DFT results

rhombohedral neodymium aluminate
functional: r²SCAN+rVV10
heat of formation: -3.66 eV/atom
observed: formation enthalpy -1794.1 kJ/mol (perovskite, 298 K)

B1 chromium nitride
functional: PBE+D3
cell volume per atom: 8.5 Å^3/atom
observed: volume 8.92 Å³/atom (diffraction)

full-Heusler Rh₂MnGe
functional: r²SCAN+D4
heat of formation: -0.59 eV/atom

rock-salt scandium nitride
functional: vdW-DF3-opt2
cell volume per atom: 11.3 Å^3/atom
observed: volume 10.94 Å³/atom (diffraction)

LiNiPO4 (Pnma)
functional: HSE06+D3
remark: D3 may have made this false
computed E_gap: 5.58 eV
observed: optical gap 5.1 eV (powder, main absorption edge in diffuse reflectance)

half-Heusler titanium cobalt antimonide
functional: OFR2
spin moment per Ti atom: 0.00 μ_B
spin moment per Co atom: 0.00 μ_B

GdAs (Fm-3m)
functional: BEEF-vdW
remark: in its own antiferromagnetic order
magnetic moment: 0.00 μB per atom

trigonal CaMg₂Bi₂ (#164)
functional: PBE+D3
heat of formation: -0.56 eV/atom

zinc-blende beryllium telluride
functional: vdW-DF3-opt2
cell volume per atom: 22.4 Å^3/atom

trigonal rubidium hexafluorozirconate (#164)
functional: r²SCAN+D4
remark: the highest polar mode's
TO phonon frequency at Γ: 501 1/cm

alpha-hafnium
functional: optB86b-vdW
bulk modulus: 114 GPa
observed: bulk modulus 109 GPa (300 K)

TiRh3 (Pm-3m)
functional: PBE
cell volume per atom: 14.2 Å^3/atom
observed: volume 13.96 Å³/atom (diffraction)

Ba2B6O9(OH)4 (P21)
functional: HSE06
computed Eg (direct): 7.15 eV

TbScO3 (Pnma)
functional: r²SCAN0
remark: 4f levels left out
computed Eg (direct): 7.55 eV
observed: TbScO3 (Pnma): band gap 5.61 eV (film, ellipsometry)

cubic lithium sulfide
functional: LDA
heat of formation: -1.43 eV/atom
observed: formation enthalpy -440 kJ/mol, or -1.52 eV/atom (298 K, thermochemical tables)

cubic LaFe₄Sb₁₂ (#204)
functional: optB86b-vdW
C33: 201 GPa
C44: 47.5 GPa
C66: 47.5 GPa

Nb2AlC MAX phase (P63/mmc)
functional: vdW-DF-cx
bulk modulus: 184 GPa
observed: bulk modulus 209 GPa (MAX phase)

beta-lithium gallate, r2SCAN-optimized structure
functional: HSE06
remark: on the structure from r²SCAN, of the electrons alone, at long wavelengths
refr. index: 1.73
Δn: 0.0280
observed: refractive index 1.7791 (single crystal, at 500 nm, greatest principal value)

skutterudite cobalt triarsenide
functional: BLYP
remark: without LO-TO splitting
highest Γ-point phonon frequency: 273 1/cm

Ag2MoI4O14 (C2/c)
functional: LAK
cell volume per atom: 15.5 Å^3/atom
observed: volume 14.80 Å³/atom (293 K, diffraction)

wurtz-stannite Li₂CdGeS₄, r2SCAN-optimized structure
functional: B3LYP
computed Eg (direct): 3.75 eV
observed: band gap 3.05 eV (powder, diffuse reflectance)

chalcopyrite manganese germanium diarsenide
functional: BLYP
heat of formation: -0.03 eV/atom

trigonal palladium thiophosphate (#164)
functional: r²SCAN+D4
computed E_gap: 1.71 eV
observed: band gap 2.12 eV

NaCl-type strontium selenide
functional: BLYP
TO phonon frequency at Γ: 117 1/cm
observed: zone-centre TO phonon 141 cm⁻¹